Calculated properties

formula; symmetry; case; method; V/N [Å³ per atom]; lab value
HgCdSTe; Cm; -; BEEF-vdW; 32.2; -
MgCd₂S₂Te; P3m1; -; TPSSh; 28.0; -
KSi; P3m1; -; DFT-LDA; 31.8; KSi (P-43n): volume 31.40 Å³/atom (293 K, diffraction)
NbTa₂GeSi₅; C2; -; r²SCAN; 14.7; -
SnInSr; P6₃mc; -; r²SCAN+rVV10+SOC; 29.7; -
Ge₂Sn₃; R3m; -; HSE; 30.0; -
Ti4AgAl5; P4/mmm; -; AM05; 15.8; -
delafossite CuYO₂; R-3m; -2% biaxial strain in the (11-20) plane; r²SCAN; 15.0; -
Cu₂SiS₂Te; Imm2; -; SevenNet-0 (machine-learned potential); 20.7; -
Cu₂PbSrO₂S₂; P3m1; -; r²SCAN+rVV10; 18.0; -
RbH2PO3S; Cm; -; r²SCAN; 15.2; -
In₂Bi₂S₃O₃; P1; -; r²SCAN; 20.7; -